Computed values

SevenNet-0 (machine-learned potential) predicts that Pd4PtNi5 in C2/m (remark: without LO-TO splitting) has a highest-frequency Γ mode without LO–TO splitting of 219 1/cm.

r2SCAN predicts that ZrB$_{12}$ (zirconium dodecaboride) in Fm-3m, cubic (-1.2% isotropic strain within the (111) plane) (remark: without LO-TO splitting) has a highest-frequency Γ mode without LO–TO splitting of 1137 1/cm. Measurements on unstrained ZrB12 (Fm-3m) find a highest zone-centre phonon of 1090 cm⁻¹ (single crystal, polarised Raman scattering).

PBEsol gives La3Cu2Ga4 in C2/m (remark: without LO-TO splitting) a highest-frequency Γ mode without LO–TO splitting of 203 1/cm.

PET-OMat-S (machine-learned potential) predicts that PbMg$_{4}$Se$_{2}$Te$_{3}$ in I-4m2, tetragonal (remark: without LO-TO splitting) has a highest-frequency Γ mode without LO–TO splitting of 280 1/cm.

PBEsol gives ZnLuAlSe4 in I-4 (remark: without LO-TO splitting) a highest-frequency Γ mode without LO–TO splitting of 368 1/cm.

EAM (force field) predicts that TiTaCo$_{3}$Cu in R3m, rhombohedral (remark: without LO-TO splitting) has a highest-frequency Γ mode without LO–TO splitting of 414 1/cm.

PET-OMat-S (machine-learned potential) gives MnAl$_{2}$Ge in Cmcm, orthorhombic (remark: without LO-TO splitting) a highest-frequency Γ mode without LO–TO splitting of 350 1/cm.

HSE06+D3(BJ) predicts that C$_{14}$H$_{20}$MnN$_{2}$S$_{10}$ in P-1, triclinic (remark: without LO-TO splitting) has a highest-frequency Γ mode without LO–TO splitting of 3247 1/cm.

PET-OMAD-S (machine-learned potential) predicts that Cs$_{4}$CuHgAs$_{2}$ in C2/m, monoclinic (remark: without LO-TO splitting) has a highest-frequency Γ mode without LO–TO splitting of 247 1/cm.

PBEsol gives NbV4Ni in F-43m (remark: without LO-TO splitting) a highest-frequency Γ mode without LO–TO splitting of 404 1/cm.

PET-OMat-S (machine-learned potential) gives cubic Laves phase uranium dialuminide (remark: without LO-TO splitting) a highest-frequency Γ mode without LO–TO splitting of 424 1/cm.

MACE-MPA-0 (machine-learned potential) predicts that SrMnZnAs in P4/nmm (remark: without LO-TO splitting) has a highest-frequency Γ mode without LO–TO splitting of 274 1/cm.

PBEsol predicts that WPd$_{4}$ in I4/m, tetragonal (remark: without LO-TO splitting) has a highest-frequency Γ mode without LO–TO splitting of 226 1/cm.

HSE06 predicts that WMoCr2C2 in Pm (remark: without LO-TO splitting) has a highest-frequency Γ mode without LO–TO splitting of 787 1/cm.

PET-OMat-S (machine-learned potential) gives Co2MnPd in P4/nmm (remark: without LO-TO splitting) a highest-frequency Γ mode without LO–TO splitting of 273 1/cm.

PBEsol gives Hg3Ag in Pmm2 (remark: without LO-TO splitting) a highest-frequency Γ mode without LO–TO splitting of 114 1/cm.

PET-MAD-S 1.6 (machine-learned potential) gives MoWO$_{6}$ in P4mm, tetragonal (remark: without LO-TO splitting) a highest-frequency Γ mode without LO–TO splitting of 993 1/cm.

PET-OMat-S+D3(BJ) (machine-learned potential) predicts that C$_{4}$HClN$_{2}$S$_{2}$ in P2$_{1}$/c, monoclinic (at p = 1.5 GPa) (remark: without LO-TO splitting) has a highest-frequency Γ mode without LO–TO splitting of 3100 1/cm.

PET-OMat-S (machine-learned potential) predicts that MnCo$_{4}$Ga$_{5}$ in P4/mmm, tetragonal (remark: without LO-TO splitting) has a highest-frequency Γ mode without LO–TO splitting of 246 1/cm.

PBEsol gives Sr2ZrIrO6 in C2/m (remark: without LO-TO splitting) a highest-frequency Γ mode without LO–TO splitting of 810 1/cm.

PET-OMAD-S (machine-learned potential) predicts that Y4SSe5 in C2/m (remark: without LO-TO splitting) has a highest-frequency Γ mode without LO–TO splitting of 244 1/cm.

PET-OMAD-S (machine-learned potential) predicts that Au$_{3}$AsS$_{4}$ in I-42m, tetragonal (remark: without LO-TO splitting) has a highest-frequency Γ mode without LO–TO splitting of 269 1/cm.

LDA predicts that a sheet of CdBr2 (+2% uniaxial strain in its plane, at right angles to a shortest lattice vector) (remark: without LO-TO splitting) has a highest-frequency Γ mode without LO–TO splitting of 186 1/cm.

MACE-MPA-0 (machine-learned potential) predicts that Pb$_{2}$ZnMoO$_{6}$ in I4/m, tetragonal (remark: without LO-TO splitting) has a highest-frequency Γ mode without LO–TO splitting of 739 1/cm.